First-principles data

crystal	space group	system	functional	remark	result	lab value
SiGe	Cm	-	PET-OMat-S (machine-learned potential)	without LO-TO splitting	ω$_{max}$(Γ) 467 cm^-1	Si0.5Ge0.5 (diamond-type random alloy, Fd-3m): highest zone-centre phonon 490 cm⁻¹ (film, 300 K, Raman scattering)
orthorhombic SnHfO$_4$	Cmmm, no. 65	lattice fixed to that of SnGeO$_4$	DFT (LDA)	without LO-TO splitting	ω$_{max}$(Γ) 954 cm^-1	-
tetragonal PbSrNb$_2$O$_6$	P4/mmm, no. 123	(001)-plane biaxial strain: +2.4%	DFT (PBE)	-	volume per atom 13.9 Å³ per atom	-
In4Ga4Se6TeS	Amm2	+2% uniaxial strain along [010], other dimensions held	DFT (PBE)	-	density of states within about 0.4 eV of the Fermi energy 0.052 states/eV per atom; strain energy 0.992 meV per atom; axial stress under uniaxial loading (tensile positive) 0.670 GPa	-
Si2GeN4	P21/m	+1% uniaxial strain along [100]	DFT (PBE)	doubtful: it includes the strain energy of another functional's geometry	strain energy -1.802 meV per atom	-
tetragonal K$_4$NaCl$_5$	I4/m, no. 87	at p = 4 GPa	DFT (PBE)	-	static dielectric constant 4.9	-
orthorhombic Sn$_2$GeSi	Pmm2, no. 25	(001)-plane biaxial strain: +3%	DFT (PBEsol)	-	d$_{max}$ from Sn to its first coordination shell 2.783 Å; strain perpendicular to the (001) plane -2.819 %	-
Bi2FeAlO6	P4/mmm	-	MACE-MPA-0 (machine-learned potential)	-	wavenumber of the lowest-lying optical phonon at the Brillouin zone centre (negative if imaginary) -198.2 cm^-1	-
η-Fe$_5$Si$_3$	-	biaxially strained by -3.6% in the (0001) plane, cell otherwise fixed	DFT (PBEsol)	-	mean NN distance 2.226 Å; min. Si–1NN distance 2.212 Å; d$_{max}$ from Si to its first coordination shell 2.650 Å	-
cubic TiMoPt$_4$	F$\bar{4}$3m, no. 216	-	LAK	-	density of states within about 0.2 eV of the Fermi energy 0.540 states/eV per atom; spin polarisation in the vicinity of the Fermi level -13.15 %; largest local magnetic moment (spin contribution) 1.767 μB	-
monoclinic GeSi$_2$O$_6$	C2, no. 5	-	DFT (r2SCAN)	-	calculated smallest direct gap 5.579 eV	-
TeMoO$_6$	-	2D sheet	DFT (PBEsol)	-	density of states within about 0.2 eV of the Fermi energy 0.206 states/eV per atom	-
tetragonal La$_3$Ti$_2$FeO$_9$	P4/mmm, no. 123	-	MACE-MPA-0 (machine-learned potential)	-	wavenumber of the lowest-lying optical phonon at the Brillouin zone centre (negative if imaginary) -77.62 cm^-1	-
Ba3SnTi2O9	P4/mmm	-1% biaxial strain in the (100) plane	DFT (PBE)	-	strain energy 2.601 meV per atom; mean in-plane stress σ$_∥$ (positive = tensile) -3.155 GPa	-
fluorite-type AuGa$_2$	-	-	DFT (LDA)	-	compression modulus 96 GPa	-
monoclinic Cd$_4$S$_2$SeTe	C2/m, no. 12	-	DFT (r2SCAN)	-	crystal density 6.496 g cm⁻³; mean NN distance 2.754 Å; lattice constant a 13.36 Å; cell parameter along the b axis 3.998 Å; unit-cell parameter c 7.005 Å; ∠(a, c) of the conventional cell 100.1 °	-
rhombohedral LuInGa$_2$O$_6$	R3, no. 146	-	DFT (PBEsol)	doubtful: it includes the strain energy of another functional's geometry	E$_{form}$ -2.20 eV per atom	-
HfGeO4	P-4m2	-	DFT (r2SCAN)	doubtful	directionally averaged hole effective mass (harmonic mean) 1.601 m_e	-
BaAl2ZrO6	R32	at 2 GPa	MACE-MPA-0 (machine-learned potential)	-	volume per atom 11.1 Å³ per atom	-
cubic TiO$_2$	Fd$\bar{3}$m, no. 227	-	DFT (PBEsol)	-	ν (Hill average) 0.224; longitudinal sound velocity v$_l$ (polycrystalline) 7.639 km/s; v$_t$ (polycrystal) 4.557 km/s; elastic-constant Debye temperature T$_D$ 654.8 K	TiO2 (rutile, P42/mnm): Poisson's ratio 0.28, longitudinal speed of sound 9.2 km/s (single crystal, 298 K, Hill average from single-crystal constants, Brillouin scattering), transverse speed of sound 5.15 km/s (polycrystal), Debye temperature 726 K (derived from elastic constants)
perovskite-type RbNbO3	Amm2	-	PW91	-	volume per atom 14.4 Å³ per atom	volume 13.63 Å³/atom (300 K, diffraction)
tetragonal Pb$_2$TiMnO$_6$	P4/mmm, no. 123	-	DFT (PBE)	doubtful: it includes the strain energy of another functional's geometry	E$_{form}$ -1.78 eV per atom	-
cubic ReRhPdSn	F$\bar{4}$3m, no. 216	at p = 15 GPa	DFT (PBEsol)	-	density of states within about 0.2 eV of the Fermi energy 1.054 states/eV per atom; average Fermi velocity 2.632 10⁵ m/s	-
tetragonal TiSiC$_2$	P$\bar{4}$m2, no. 115	-	LAK	doubtful: it includes the strain energy of another functional's geometry	E$_{form}$ -0.13 eV per atom	-